First-principles data

[rVV10] Pb2Si3C3 in Pm, #6: atomic volume = 17 Å³ per atom
[PET-OMAD-S (machine-learned potential)] Li2Pb2Se3 in C2/m, #12: atomic volume = 24 Å³ per atom
[rev-vdW-DF2] Ca2Rh6GaSnGe2 in P-6m2: atomic volume = 18 Å³ per atom
[PBEsol] LiRh2Ge in Immm: atomic volume = 12 Å³ per atom
[rev-vdW-DF2] ZrNbV4 in F-43m: atomic volume = 16 Å³ per atom
[PET-OMAD-S+D3(BJ) (machine-learned potential)] wurtzite GaAs in P63mc, +3% biaxial strain in the (11-20) plane: atomic volume = 23 Å³ per atom [expt.: unstrained GaAs (F-43m): volume 22.59 Å³/atom (diffraction)]
[PBEsol] ordered Mg0.75Cd0.25O in Imm2, #44: atomic volume = 12 Å³ per atom
[HSE06] BaAg2PtAu in I4mm: atomic volume = 24 Å³ per atom
[PET-MAD-S 1.6 (machine-learned potential)] T′-La2CuO4 in I4/mmm, +2% biaxial strain in the (110) plane: atomic volume = 15 Å³ per atom [expt.: unstrained La2CuO4 (Cmce): volume 13.63 Å³/atom (diffraction)]
[EAM (force field)] TaMo5 in P2/m: atomic volume = 16 Å³ per atom
[HSE06] Sc3Hf2AlRh6 in Immm, #71: atomic volume = 16 Å³ per atom
[PBEsol] ScNaSe2 in R3m, #160: atomic volume = 25 Å³ per atom